First-principles data

Experiment gives Ca3GeN (Pm-3m) a volume of 21.53 Å³/atom (diffraction). r2SCAN gives Ca3GeN (No. 221) an average volume per atom of 22 Å^3/atom.
PBEsol predicts that Li3Si (Pm-3m) has an average volume per atom of 15 Å^3/atom.
In the lab, GaAs (F-43m) at ambient pressure shows a volume of 22.59 Å³/atom (diffraction). PET-OMAD-S (machine-learned potential) predicts that gallium arsenide (GaAs) (at a pressure of 2 GPa) has an average volume per atom of 22 Å^3/atom.
In experiments on Ba (Im-3m), the volume is 63.44 Å³/atom (300 K, diffraction). r2SCAN gives barium (Ba) (No. 225) an average volume per atom of 68 Å^3/atom.
In the lab, CdTe (F-43m) shows a volume of 34.01 Å³/atom (diffraction). PBEsol predicts that wurtzite cadmium telluride has an average volume per atom of 34 Å^3/atom.
Experiment gives TlMg (Pm-3m) a volume of 23.88 Å³/atom (diffraction). PET-OMAD-S (machine-learned potential) predicts that B2 TlMg has an average volume per atom of 24 Å^3/atom.
Experiment gives unstrained Pt (Fm-3m) a volume of 15.08 Å³/atom (diffraction). LDA gives platinum (Pt) (uniaxial strain ε = +1.5% along [110]) an average volume per atom of 15 Å^3/atom.
As measured, BP (F-43m) has a volume of 11.77 Å³/atom (diffraction). PBE+D3 predicts that BP (Fm-3m) has an average volume per atom of 10 Å^3/atom.
In the lab, unstrained ZnS (F-43m) shows a volume of 19.84 Å³/atom (diffraction). PBE predicts that cubic zinc sulphide (under biaxial strain of +1% in the (001) plane) has an average volume per atom of 20 Å^3/atom.
PET-OMat-S (machine-learned potential) predicts that TaScS2 (P-6m2) has an average volume per atom of 20 Å^3/atom.
Experimentally, KHF2 (I4/mcm) at ambient pressure has a volume of 13.68 Å³/atom (diffraction). PET-OMAD-S (machine-learned potential) predicts that α-potassium hydrogen difluoride (at a pressure of 8 GPa) has an average volume per atom of 11 Å^3/atom.
When CuAl (C2/m) is measured, the volume is 14.03 Å³/atom (diffraction). PBE gives CuAl (No. 129) an average volume per atom of 14 Å^3/atom.
Experiment gives CdAl2S4 (I-4) a volume of 22.82 Å³/atom (diffraction). LDA gives defect chalcopyrite cadmium thioaluminate an average volume per atom of 21 Å^3/atom.
When NaH (Fm-3m) at ambient pressure is measured, the volume is 14.53 Å³/atom (diffraction). PET-OMAD-S (machine-learned potential) gives NaCl-type sodium hydride (at a pressure of 6 GPa) an average volume per atom of 11 Å^3/atom.
Experimentally, SnPdHf (F-43m) has a volume of 20.83 Å³/atom (diffraction). r2SCAN gives half-Heusler SnPdHf (No. 216) an average volume per atom of 21 Å^3/atom.
As measured, LaAs (Fm-3m) has a volume of 29.09 Å³/atom (diffraction). PBEsol predicts that rock salt lanthanum arsenide has an average volume per atom of 29 Å^3/atom.